ordered Cd0.6Hg0.4Se (No. 119), -3.6% biaxial strain in the (110) plane
functional: Stillinger-Weber (force field)
V/N: 26.8 A^3/atom

M'-YTaO4 (P2/c), +2% uniaxial strain along [001]
functional: DFT-PBEsol
V/N: 12.2 A^3/atom
lab value: unstrained YTaO4 (P2/c): volume 12.25 Å³/atom (diffraction)

VNb2TaC2 (No. 8), +3.6% uniaxial strain along [100]
functional: DFT-PBE
V/N: 13.5 A^3/atom

ordered In0.5Ga0.5Te (No. 108)
functional: rev-vdW-DF2
V/N: 30.1 A^3/atom